Simulation summary

1. spinel CuCr2Se4: SevenNet-l3i5 (machine-learned potential) volume 20.1 Å³ per atom [measured: volume 19.72 Å³/atom (293 K, diffraction)]